First-principles data

At the SCAN0 level, BaO6PdS2 [#15] shows a calculated min. direct gap of 4.490 eV.
At the GW (G0W0 from r²SCAN) level, PSe2S3F [P1] shows a calculated min. direct gap of 2.448 eV.
According to TASK, LiBaScAs2 (lithium barium scandium arsenide) [#119] (keeping the LiBaScP2 lattice) has a calculated min. direct gap of 1.625 eV.
At the HISS+SOC level, BeCdO2 (beryllium cadmium oxide) [#31] shows a calculated min. direct gap of 3.836 eV.
At the r²SCANh level, HfS5SeSn2 [#8] (-4.5% uniaxial strain parallel to [001]) shows a calculated min. direct gap of 1.782 eV.
At the r2SCAN meta-GGA level, Mg2Cd3S5 [R3m] (+0.75% biaxial strain in the (0001) plane) shows a calculated min. direct gap of 2.148 eV.
According to AK13, LiNbO3-type ZnSnO3 [R3c] (+3% uniaxial strain along [1-100]) has a calculated min. direct gap of 2.126 eV. In experiments on unstrained ZnSnO3 (R3c), the band gap is 3.4 eV.
At the HSE06 hybrid DFT level, MgZn5CdSe7 [Cm] shows a calculated min. direct gap of 2.281 eV.
According to HSE06 hybrid DFT, ScGaAlN3 (scandium gallium aluminum nitride) [#156] has a calculated min. direct gap of 3.266 eV.
According to PBEsol0, BrCl2K [#166] has a calculated min. direct gap of 4.846 eV.
At the HSE06 hybrid DFT level, MgN4Sc2Si [#121] (keeping the MgGa2SiN4 lattice) shows a calculated min. direct gap of 4.229 eV.
At the evGW0@PBEsol level, BaAl2SiSe6 [P1] shows a calculated min. direct gap of 3.756 eV.
At the GLLB-SC level, SrSnS2 (strontium tin sulfide) [#166] shows a calculated min. direct gap of 2.438 eV.
At the DFT (PBEsol) level, CdB2O4 [Cccm] (+0.8% uniaxial strain along [100]) shows a calculated min. direct gap of 3.110 eV.
At the DFT-LDA level, GaAl2N3 (gallium aluminum nitride) [#139] shows a calculated min. direct gap of 3.398 eV. When GaAl2N3 (alloy, P63mc) is measured, the band gap is 4.87 eV (film, optical transmittance and reflectance).
At the DD-RSH-CAM level, CdK2Se4Si [#121] shows a calculated min. direct gap of 4.090 eV.
At the DD-RSH-CAM level, Al4CO4 [#36] (+0.75% uniaxial strain parallel to [001]) shows a calculated min. direct gap of 6.776 eV.
According to rev-vdW-DF2, BSe [#160] (keeping the BS lattice) has a calculated min. direct gap of 3.643 eV.
According to DFT-LDA, BrInS [#31] has a calculated min. direct gap of 1.424 eV.
At the GLLB-SC level, SrCa2F6 (strontium calcium fluoride) [#162] (+1.6% biaxial strain parallel to (0001), zero out-of-plane strain) shows a calculated min. direct gap of 12.68 eV.
According to HSE06 hybrid DFT, Li2SnF6 [P-31m] has a calculated min. direct gap of 7.851 eV.
According to HSE06 hybrid DFT, Pb3S3Se2Sn2 [#160] (at a pressure of 1 GPa) has a calculated min. direct gap of 0.263 eV.
At the DFT (PBEsol) level, RuS2 [Pnnm] shows a calculated min. direct gap of 1.433 eV. In experiments on RuS2 (Pa-3), the smallest direct gap is 1.85 eV.
According to vdW-DF, GaNbF6 (gallium niobium fluoride) [#225] has a calculated min. direct gap of 3.049 eV.
According to HSE06 hybrid DFT, ordered HgSn0.25Ge0.75S [#156] (keeping the Hg4SnPb3S4 lattice) has a calculated min. direct gap of 1.442 eV.
According to HSE06+D3, 1T-PtS2 [#164] (sheared by +3.38% between the [1-100] and [0001] axes) has a calculated min. direct gap of 1.631 eV, a strain-induced change in total energy of 1.175 meV atom⁻¹ and a shear stress component of 0.600 GPa.
At the MN15 level, Mg2BeHg3Te6 (magnesium beryllium mercury telluride) [#156] (keeping the Mg2BeCd3Te6 lattice) shows a calculated min. direct gap of 1.723 eV.
According to HSE06 hybrid DFT, ScGa4AlP6 (scandium gallium aluminum phosphide) [#156] has a calculated min. direct gap of 2.518 eV.
According to HSE06 hybrid DFT, ordered Ga0.5Al0.5As0.5Sb0.5 [#156] has a calculated min. direct gap of 0.898 eV.
According to HSE06@PBE, magnesite (MgCO3) [R-3c] has a calculated min. direct gap of 7.659 eV.
According to MS-B86bl, F2LaLu3N2Se2 [#8] ((010) biaxial strain, ε = +0.5%) has a calculated min. direct gap of 2.074 eV.
According to HSE06 hybrid DFT, InVO4 [Cmcm] (+2.25% shear strain between [010] and [001]) has a calculated min. direct gap of 4.838 eV, a strain-induced change in total energy of 1.075 meV atom⁻¹ and a shear stress component of 1.124 GPa.